DFT results

MS0 run on Mo3S3Br [R-3], neutral bromine antisite on the molybdenum site, 28-atom cell, from the pure elements (remark: doubtful: it includes the strain energy of another functional's geometry) finished: energy of formation = 4.68 eV
MS-PBEl run on Ti2Co, (001) film, about 10 Å thick ({100} on the underlying cubic axes), with Nb for the outermost Ti finished: electronic density of states near the Fermi level (within about 0.2 eV) = 1.077 states/eV per atom, spin polarisation near the Fermi level = 21.88 %, highest spin moment of any atom = 1.387 μ_B
r2SCAN run on Cs2PdAuO4(010) slab [Amm2], 5.2 Å film finished: average nearest-neighbor distance = 2.203 angstrom, height difference between the highest and lowest nuclei in the film = 3.521 angstrom, shortest interatomic distance = 1.978 angstrom
LDA run on Mg4Zr5(100) slab [I4/mmm], 9.4 Å film (remark: doubtful: it includes the strain energy of another functional's geometry) finished: surface energy γ = 1.65 J/m²
r2SCAN run on TiTa6W [Pm-3], manganese dopant on a titanium site, 1 in 4 finished: lattice parameter a = 5.219 angstrom, doped-site bond distance d_avg, averaged over the 12 nearest neighbours = 2.898 angstrom, volumetric strain based on volume per atom = -0.721 %
PBEsol run on IrNi2RuCu2 [C2/m] finished: electronic density of states near the Fermi level (within about 0.4 eV) = 1.080 states/eV per atom, alloy formation enthalpy from the P-3m1 parent compounds IrNi3Cu2 and IrRu3Cu2 = 21.27 meV atom⁻¹
PBEsol run on Ag2PbMnCl6(11-20) slab [R-3], 13.3 Å film finished: ionisation energy = 5.83 eV
LDA (VWN) run on L12 uranium trialuminide(111) slab, 12.2 Å film (remark: not the ground state) finished: highest spin moment of any atom = 2.082 μ_B
AM05 run on Zr6SnBi2 [P-62m] finished: electronic density of states near the Fermi level (within about 0.2 eV) = 0.454 states/eV per atom
HSE06 run on BaZrO3 [R-3c], (10-10) surface, 5.1 Å film finished: theoretical E_gap = 4.08 eV; vs observed: bulk BaZrO3 (Pm-3m): band gap = 4.97 eV (powder, 295 K, diffuse reflectance)
PBEsol run on gadolinium disulfide (GdS2) [P2_1/c], (001) slab, 7.8 Å film finished: highest spin moment of any atom = 6.914 μ_B
r²SCAN+D3(BJ)-ATM run on ZrPd7As2(100) slab [I4/mmm], 6.1 Å film finished: electronic density of states near the Fermi level (within about 0.2 eV) = 0.584 states/eV per atom